Calculated properties

Crystal	Symmetry	Functional	Result	experiment
indium gallium arsenide InGa$_{3}$As$_{4}$	P-4m2	PET-OMat-S+D3(BJ) (machine-learned potential)	single-crystal elastic constant C44 43.35 GPa; polycrystalline Poisson's ratio ν (Hill average) 0.280; empirically estimated Vickers hardness 4.951 GPa; longitudinal sound velocity v$_{l}$ (polycrystalline) 4.484 km/s; aggregate shear-wave velocity V$_{S}$ 2.481 km/s; θ$_{D}$^el 284.1 K	-
TaMoC2	P4/mmm	PET-OMat-S (machine-learned potential)	single-crystal elastic constant C44 123.6 GPa; polycrystalline Poisson's ratio ν (Hill average) 0.285; longitudinal sound velocity v$_{l}$ (polycrystalline) 6.841 km/s; aggregate shear-wave velocity V$_{S}$ 3.750 km/s; θ$_{D}$^el 562.5 K	-
Ag$_{2}$GeS$_{4}$Zn	I-42m	SevenNet-0 (machine-learned potential)	single-crystal elastic constant C44 19.36 GPa; polycrystalline Poisson's ratio ν (Hill average) 0.363; longitudinal sound velocity v$_{l}$ (polycrystalline) 4.043 km/s; aggregate shear-wave velocity V$_{S}$ 1.873 km/s; θ$_{D}$^el 223.8 K	-
wurtzite HgSe	-	MACE-MPA-0+D3(BJ) (machine-learned potential)	single-crystal elastic constant C44 8.43 GPa; polycrystalline Poisson's ratio ν (Hill average) 0.398; longitudinal sound velocity v$_{l}$ (polycrystalline) 2.701 km/s; aggregate shear-wave velocity V$_{S}$ 1.110 km/s; θ$_{D}$^el 120.8 K	HgSe (F-43m): Poisson's ratio 0.361 (isotropic average of measured elastic constants), Debye temperature 151 K
IrCoSi4	P4/mmm	PET-OMat-S (machine-learned potential)	single-crystal elastic constant C44 63.24 GPa; polycrystalline Poisson's ratio ν (Hill average) 0.362; longitudinal sound velocity v$_{l}$ (polycrystalline) 5.769 km/s; aggregate shear-wave velocity V$_{S}$ 2.685 km/s; θ$_{D}$^el 371.6 K	-
As$_{2}$Ga$_{2}$InSb	P3m1	PET-OMAD-S (machine-learned potential)	single-crystal elastic constant C44 24.77 GPa	-
body-centered cubic Nb	-	PBEsol	single-crystal elastic constant C44 20.50 GPa; polycrystalline Poisson's ratio ν (Hill average) 0.414; longitudinal sound velocity v$_{l}$ (polycrystalline) 5.076 km/s	C44 29.3 GPa (single crystal, 298 K), Poisson's ratio 0.38 (bcc, 293 K), longitudinal speed of sound 5.068 km/s (293 K)
Zn2Mn2AsSb	P4mm	PET-OMat-S (machine-learned potential)	single-crystal elastic constant C44 30.74 GPa	-